## 2H delafossite CuAlO₂
HSE06 hybrid DFT results
volume: 10.0 Å³/atom
experimental value: volume 9.99 Å³/atom (diffraction)

## YIrAs in I41md
GGA-PBEsol results
volume: 19.7 Å³/atom

## CaSn₂S₃ in No. 164
r2SCAN meta-GGA results
volume: 24.4 Å³/atom

## CsScO2 in R-3m
SevenNet-0 (machine-learned potential) results
volume: 16.6 Å³/atom

## ZrNi2Si2 in I4/mmm
r2SCAN meta-GGA results
volume: 13.6 Å³/atom
experimental value: volume 13.61 Å³/atom (diffraction)

## CdCN₂ in No. 166
DFT-LDA results
volume: 12.6 Å³/atom
experimental value: volume 13.10 Å³/atom (diffraction)

## TaNbFe₂Ni₄ in No. 51, 2/2 SL
GGA-PBEsol results
volume: 11.8 Å³/atom

## YLuAg₂Te₄ in No. 164, 2/2 SL
r2SCAN meta-GGA results
volume: 28.5 Å³/atom

## TaRh in No. 51
r2SCAN+rVV10 results
volume: 15.6 Å³/atom

## CsRbCd₂SbBi in No. 25, 1/1 SL
GGA-PBEsol results
volume: 35.4 Å³/atom

## CaCoAuSiGe in P-4m2, 4 + 4 superlattice
r2SCAN meta-GGA results
remark: doubtful
volume: 17.7 Å³/atom

## Pd₆AlIn in No. 225, 1/1 SL
OFR2 results
volume: 15.0 Å³/atom

## Ti2SeS in P-6m2, 2 + 2 superlattice
TM results
volume: 15.7 Å³/atom

## rhombohedral BiAlO₃
r2SCAN meta-GGA results
volume: 11.1 Å³/atom

## SrCaAu2Zn2 in Pmc21, 1 + 1 superlattice
HSE06 hybrid DFT results
volume: 23.1 Å³/atom

## PdPtAuZn in No. 123, 1/1 SL
r2SCAN meta-GGA results
volume: 15.3 Å³/atom

## ZrTaV₄ in No. 216, 1/1 SL
HSE06 hybrid DFT results
volume: 15.4 Å³/atom

## KNaCd2Sb2 in P-3m1
r2SCAN meta-GGA results
volume: 30.2 Å³/atom

## ZrSeS in No. 10
rev-vdW-DF2 results
volume: 23.8 Å³/atom

## RuSi₂ in No. 123
PET-OMat-S (machine-learned potential) results
volume: 14.5 Å³/atom

## 3R-TaS₂ in No. 160
r2SCAN+D3(BJ) results
volume: 19.4 Å³/atom
experimental value: TaS2 (Fmm2): volume 35.06 Å³/atom (diffraction)

## FeCo₄ZnGa₂ in No. 123
SevenNet-l3i5 (machine-learned potential) results
volume: 11.9 Å³/atom

## AgGa₃AsPSe₂ in No. 6, 2/2 SL
GGA-PBEsol results
volume: 22.8 Å³/atom

## TaSeS in No. 166, 2/2 SL
r2SCAN+D3(BJ) results
volume: 21.1 Å³/atom